[HSEsol] NbRu in Pmmn: theoretical E_gap = 0.00 eV
[hybrid DFT (HSE06)] Lu3NbO7 in Cmcm (remark: doubtful): electron band mass = 1.87 m_0
[hybrid DFT (HSE06)] HgCd5S4Te2 in R3: theoretical minimum vertical band gap = 1.064 eV
[PET-MAD-S 1.6 (machine-learned potential)] LiAlSe₂ in P4̄m2 (remark: without LO-TO splitting): ω_max(Γ) = 436 cm-1
[EAM (force field)] Zr₅Ta in P6̄2m (remark: doubtful: the cell is unstable against strain in DFT): arithmetic mean of the Voigt and Reuss shear moduli = 30.34 GPa, VRH Young's modulus = 82.90 GPa, elastic stiffness constant C11 = 139.7 GPa, elastic stiffness constant C12 = 91.93 GPa, elastic stiffness constant C13 = 71.15 GPa, elastic stiffness constant C33 = 184.2 GPa
[DFT-PBEsol] MgCd₂AsClI₂ in Pm (remark: without LO-TO splitting): ω_max(Γ) = 300 cm-1
[optPBE-vdW] SrAgAuGe₂ in I4̄m2: V/N = 22.3 Å³/atom
[rVV10] Nb₂VAu₉ in P3̄m1 (remark: doubtful: a missing or small moment may come from starting with too little spin, or none): net magnetization = 0.26 Bohr magnetons per atom
[WC] ordered MgS₀.₅Se₀.₅ in P3m1 (remark: doubtful: it includes the strain energy of another functional's geometry): relative total energy (R3̄m phase taken as zero) = 54.75 meV per atom
[MACE-MPA-0 (machine-learned potential)] TaIr in Cmmm: formation enthalpy = -0.53 eV atom⁻¹
[DFT (r2SCAN)] Au₂AgIn₂Sn in P4̄m2, -2.25% biaxial strain in the (001) plane, other dimensions held (remark: without LO-TO splitting): ω_max(Γ) = 165 cm-1
[HSEsol] alpha-Ta₂C in P3̄m1: V/N = 13.5 Å³/atom [measured: volume = 13.77 Å³/atom (293 K, diffraction)]